[GW (G0W0 from PBEsol)] α-LiAlO2 [R-3m], +2.4% biaxial strain in the (0001) plane: computed band gap = 8.49 eV
[DFT-PBEsol] FeIr [R3̄m, No. 166]: volume = 12.8 Å³/atom
[DFT-PBEsol] WMoC₂ [P6₃/mmc, No. 194], under biaxial strain of -1.5% in the (0001) plane: lattice constant a = 2.853 Å, lattice constant c = 11.42 Å, density = 12.53 g/cm³, mean distance to the nearest neighbour = 2.172 Å, shortest distance from W to its first shell of neighbours = 2.194 Å, longest distance from W to its first shell of neighbours = 2.194 Å [measured: unstrained WMoC2 (hexagonal P6_3/mmc, P63/mmc): a = 2.907, c = 11.372 Å (ceramic, X-ray diffraction)]
[PET-OMat-S (machine-learned potential)] VTaC₂ [R3̄m, No. 166], uniaxially strained by +0.75% along [0001]: volume = 10.2 Å³/atom
[DFT (r2SCAN)] SrYCoO₄ [Cmmm, No. 65], Amm2 atomic arrangement with 67% mixed pairs: computed band gap = 0.00 eV
[GFN1-xTB (tight binding)] silicon carbide [P3m1, No. 156], under biaxial strain of +1.2% in the (101̄0) plane: volume = 11.5 Å³/atom [measured: unstrained SiC (51-layer polytype, R3m): volume = 10.34 Å³/atom (diffraction)]
[DFT-PBEsol] Rh5Ga2As [Pbam], +1.5% biaxial strain in the (100) plane: lattice constant a = 5.291 Å, lattice constant b = 10.28 Å, lattice constant c = 4.084 Å, density = 10.89 g/cm³, mean distance to the nearest neighbour = 2.470 Å, shortest distance from Ga to its first shell of neighbours = 2.467 Å
[DFT-PBE] PtRu2NiSi4 [Pm] (remark: doubtful: it includes the strain energy of another functional's geometry): formation energy = -0.64 eV/atom
[LAK] orthorhombic nickel monosilicide [Pnma, No. 62] (remark: doubtful: it includes the strain energy of another functional's geometry): formation energy = -0.32 eV/atom [measured: formation enthalpy = -86.3 kJ/mol]
[HSE06@PBE] Pb₂BiTaO₆ [R3̄, No. 148], uniaxially strained by +2% along [112̄0]: computed band gap = 2.87 eV
[hybrid DFT (HSE06)] HfZrS₄ [P3̄m1, No. 164], constrained to the HfTiS₄ lattice: computed band gap = 1.01 eV
[DFT-PBEsol] HfWTe₈ [P422, No. 89], under biaxial strain of -2.25% in the (001) plane: density of states within about 0.2 eV of the Fermi level = 0.287 states/eV per atom
[DFT (r2SCAN)] arsenic(III) sulfide, 2D form: ionization potential = 5.75 eV
[rev-vdW-DF2] SnSiPAs [R3m, No. 160]: volume = 22.7 Å³/atom
[DFT-PBEsol] CuInCl₄ [Cmmm, No. 65], at 6 GPa: computed band gap = 0.40 eV
[DFT-PBE] HfSnGe2O8 [I-4m2]: volume = 12.0 Å³/atom